DFT results

We ran hybrid DFT (HSE06) on Al8 F1 O27 Ta6 (P1) and found that its calculated band gap with spin-orbit coupling is 1.38 eV.
When Ru3 Sc7 (C2/m) is calculated with DFT (r2SCAN), the states at the Fermi level is 0.80 per eV per atom.
We ran DFT (r2SCAN) on La3 Ni8 Sn1 (R3m) and found that its field gradient Vzz (Sn) is 0.66 ×10²¹ V/m² and its field gradient's asymmetry (Sn) is 0.00.
When Co1 Dy2 Si2 (C2/m) is calculated with DFT (r2SCAN), the largest spin moment within a sphere without 4f moments is 1.07 μB.
When As3 La8 Sb1 Te4 (R3̄m) is calculated with r²SCAN+rVV10 (remark: metallic, and in good metals electrons carry most of the heat), the bulk over shear modulus is 1.82, the longitudinal sound speed is 4.17 km/s, the transverse sound speed is 2.35 km/s, the mean sound speed is 2.61 km/s, the Debye temperature is 244 K and the minimum lattice thermal conductivity is 0.49 W/(m K).
When La6 Ni2 Rh1 (P2₁/c) is calculated with DFT (r2SCAN), the plasma frequency is 1.82 eV, the rms Fermi velocity is 2.06 ×10⁵ m/s, the resistivity times mean free path is 33.4 ×10⁻¹⁶ Ω m², the lowest plasma frequency is 1.74 eV, the highest plasma frequency is 1.93 eV and the resistivity times mean free path along best axis is 29.5 ×10⁻¹⁶ Ω m².
When CrNi2B4 (Immm) is calculated with DFT (r2SCAN), the energy of formation is -0.29 eV per atom.
We ran DFT (r2SCAN) on Ag2 Ba1 Mg4 Zn1 (R3̄m) (remark: metallic, and in good metals electrons carry most of the heat) and found that its bulk over shear modulus is 1.69, its longitudinal sound speed is 3.89 km/s, its transverse sound speed is 2.23 km/s, its mean sound speed is 2.48 km/s, its Debye temperature is 254 K and its minimum lattice thermal conductivity is 0.55 W/(m K).
When Co1 Ga4 La2 Sn2 (I4/mmm) is calculated with DFT (r2SCAN), the nearest neighbours (Co–Ga) is 2.50 Å, the nearest neighbours (Co–Sn) is 2.59 Å and the nearest neighbours (La–Ga) is 3.25 Å.
When Br4 Mg1 Pu1 (P2/m) is calculated with r²SCAN+rVV10 shifted to the HSE06 gap, the refractive index at long wavelengths is 2.31, the electronic permittivity is 5.36, the refractive index at 589 nm is 1.57, the birefringence at long wavelengths is 0.910, the birefringence at 589 nm is 1.066 and the onset of direct absorption at 1 per μm is 0.92 eV.
We ran DFT (r2SCAN) on Al8 Ni4 Sc1 (I4/mmm) and found that its resistivity times mean free path along worst axis is 16.4 ×10⁻¹⁶ Ω m².
When ZrFePt2 (I4/mmm) is calculated with DFT (r2SCAN), the interband ε2 (3 eV) is 16 and the interband ε2 (5 eV) is 10.
We ran DFT (r2SCAN) on Ca2 Mg1 N1 (R3̄m) and found that its elastic constant (C11) is 88.2 GPa, its elastic constant (C12) is 25.7 GPa, its elastic constant (C13) is 9.9 GPa, its elastic constant (C33) is 67.1 GPa, its elastic constant (C44) is 7.7 GPa and its elastic constant (C14) is 4.3 GPa.
When TiRuSn (Pnma) is calculated with DFT (r2SCAN), the calculated band gap is 0.00 eV.
When NpZr3N6 (R-3) is calculated with DFT (r2SCAN), the elastic constant (C15) is 22.3 GPa.
When MgIn2 (Immm) is calculated with DFT (r2SCAN), the reflectance (450 nm) is 89 %, the reflectance (550 nm) is 89 %, the reflectance (633 nm) is 88 % and the reflectance (650 nm) is 87 %.
When Ga2 O9 Sr3 Ta1 (P3̄m1) is calculated with hybrid DFT (HSE06), the calculated band gap is 0.00 eV.
We ran DFT (r2SCAN) on Ga1 Mg1 (Pmma) and found that its volume is 18.6 Å³ per atom. In experiments on Ga1 Mg1 (I41/a), the volume is 19.16 Å³/atom (diffraction).
We ran r²SCAN+rVV10 on C8H12N2O6 (P21/c) and found that its nearest neighbours (H–N) is 1.02 Å, its nearest neighbours (C–H) is 1.09 Å and its nearest neighbours (C–O) is 1.21 Å.
When Y3Sc2Ag3 (Immm) is calculated with DFT (r2SCAN), the elastic constant (C11) is 101 GPa, the elastic constant (C12) is 49.7 GPa, the elastic constant (C13) is 52.2 GPa, the elastic constant (C22) is 110 GPa, the elastic constant (C23) is 33.3 GPa and the elastic constant (C33) is 114 GPa.
We ran DFT (r2SCAN) on Ga3 Mg1 Zn2 (Cmmm) and found that its bulk modulus is 67 GPa.
When Fe1 Mn1 Ti1 V1 (F4̄3m) is calculated with DFT (r2SCAN), the interband ε2 (0.5 eV) is 63, the interband ε2 (0.75 eV) is 45, the interband ε2 (1 eV) is 31, the interband ε2 (1.25 eV) is 26, the interband ε2 (1.5 eV) is 23 and the interband ε2 (2 eV) is 20.
We ran r²SCAN+U on Cu1 O4 Pd2 (Fd3̄m) and found that its states at the Fermi level per eV per atom of its element (Cu 3d) is 0.18, its states at the Fermi level per eV per atom of its element (Pd 4d) is 0.76 and its states at the Fermi level per eV per atom of its element (O 2p) is 0.32.
We ran DFT (r2SCAN) on La2 Pt2 Y1 (P4/mbm) and found that its electrons per atom (filled shells, Pt 5d) is 9.0 and its band centre from the Fermi level (filled shells, Pt 5d) is -3.51 eV.